Computed values

[MACE-MPA-0 (machine-learned potential)] Ba3Sc2ZrO9 [P-3m1, trigonal], +4.5% (11-20) biaxial strain, out-of-plane dimension fixed (remark: without LO-TO splitting): highest zone-center phonon frequency = 571 cm⁻¹
[MACE-MPA-0 (machine-learned potential)] WSi3C4 [Amm2, orthorhombic], -4.5% (001) biaxial strain, out-of-plane dimension fixed (remark: without LO-TO splitting): highest zone-center phonon frequency = 800 cm⁻¹
[PBEsol] LiTl4Br3I2 [C2/m, monoclinic] (remark: without LO-TO splitting): highest zone-center phonon frequency = 352 cm⁻¹
[PET-OMat-S (machine-learned potential)] ZrNbZn6 [P4/mmm, tetragonal] (remark: without LO-TO splitting): highest zone-center phonon frequency = 221 cm⁻¹
[EAM (force field)] WAl5 [R32, rhombohedral] (remark: doubtful: it relaxed to a cell whose proportions differ from the given one's by over 8%; without LO-TO splitting): highest zone-center phonon frequency = 275 cm⁻¹
[LDA] CaCu2SiS4 [I-42m, tetragonal], ε_[100] = -0.8%, uniaxial (remark: without LO-TO splitting): highest zone-center phonon frequency = 526 cm⁻¹
[MACE-MPA-0 (machine-learned potential)] HfRu2B2 [I4/mmm, tetragonal] (remark: without LO-TO splitting): highest zone-center phonon frequency = 508 cm⁻¹
[r2SCAN] Sn4SSeTe2 [R3m, rhombohedral], 3 GPa (remark: without LO-TO splitting): highest zone-center phonon frequency = 201 cm⁻¹
[PET-OMat-S (machine-learned potential)] SnHfSi2O8 [Cmmm] (remark: without LO-TO splitting): highest zone-center phonon frequency = 825 cm⁻¹
[r2SCAN+D3(BJ)-ATM] stannite Ag2ZnSiSe4 (remark: without LO-TO splitting): highest zone-center phonon frequency = 415 cm⁻¹
[HSE06] NaZr2BiTe2 [R-3m, rhombohedral] (remark: without LO-TO splitting): highest zone-center phonon frequency = 199 cm⁻¹
[PBEsol] Nb2RuNiSn2 [I-42d, tetragonal] (remark: without LO-TO splitting): highest zone-center phonon frequency = 249 cm⁻¹
[PBEsol] InTaO4 [C2/m, monoclinic] (remark: without LO-TO splitting): highest zone-center phonon frequency = 896 cm⁻¹ [observed: InTaO4 (P2/c): highest zone-centre phonon = 829 cm⁻¹ (powder, Raman scattering)]
[PBEsol] SrCrF6 [P312, trigonal] (remark: without LO-TO splitting): highest zone-center phonon frequency = 613 cm⁻¹
[r2SCAN] Ba4O3 [P-43m, cubic] (remark: without LO-TO splitting): highest zone-center phonon frequency = 326 cm⁻¹
[rev-vdW-DF2] SnSeTe [P-3m1, trigonal] (remark: without LO-TO splitting): highest zone-center phonon frequency = 158 cm⁻¹
[HISS] Ti3Mo2 [R-3m], +2% biaxial strain in the (0001) plane (remark: without LO-TO splitting): highest zone-center phonon frequency = 282 cm⁻¹
[PBEsol] ScTiN [P-6m2, hexagonal] (remark: without LO-TO splitting): highest zone-center phonon frequency = 617 cm⁻¹
[PBEsol] Ba3SnS4 [Pmm2, orthorhombic], 2 GPa (remark: without LO-TO splitting): highest zone-center phonon frequency = 265 cm⁻¹
[r2SCAN] NaLiSnF6 [P312, trigonal] (remark: without LO-TO splitting): highest zone-center phonon frequency = 570 cm⁻¹
[PET-OMAD-S (machine-learned potential)] AgO [P4_2/mmc, tetragonal] (remark: without LO-TO splitting): highest zone-center phonon frequency = 483 cm⁻¹
[PET-MAD-S 1.6 (machine-learned potential)] Sc2AlN3 [C2/m, monoclinic], shear strain of +1.5% between the [010] and [100] directions (remark: without LO-TO splitting): highest zone-center phonon frequency = 762 cm⁻¹
[r2SCAN] BaNiF6 [R-3m] (remark: without LO-TO splitting): highest zone-center phonon frequency = 634 cm⁻¹
[SevenNet-0 (machine-learned potential)] W2Ta3 [C2/m, monoclinic] (remark: without LO-TO splitting): highest zone-center phonon frequency = 150 cm⁻¹
[PBEsol] orthorhombic YInO3, +3% (001) biaxial strain (remark: without LO-TO splitting): highest zone-center phonon frequency = 588 cm⁻¹ [observed: unstrained YInO3 (P63cm): highest zone-centre phonon = 611 cm⁻¹ (powder, 295 K, Raman)]
[rVV10] Tl3SCl [C2/m] (remark: without LO-TO splitting): highest zone-center phonon frequency = 189 cm⁻¹
[PET-MAD-S 1.6 (machine-learned potential)] In2GaAlSb4 [I-4, tetragonal] (remark: without LO-TO splitting): highest zone-center phonon frequency = 304 cm⁻¹
[r2SCAN] La2PtSi3 [Imm2, orthorhombic] (remark: without LO-TO splitting): highest zone-center phonon frequency = 393 cm⁻¹
[MACE-MPA-0 (machine-learned potential)] Ti5Pd [Cmmm, orthorhombic], ε_[100] = +2%, uniaxial (remark: without LO-TO splitting): highest zone-center phonon frequency = 208 cm⁻¹
[PBEsol] NbTi2Mo5 [I4/mmm, tetragonal] (remark: without LO-TO splitting): highest zone-center phonon frequency = 286 cm⁻¹
[PBEsol] V2WO8 [Cm, monoclinic] (remark: without LO-TO splitting): highest zone-center phonon frequency = 982 cm⁻¹
[HSE03] ZrPtNi4 [F-43m, cubic] (remark: without LO-TO splitting): highest zone-center phonon frequency = 371 cm⁻¹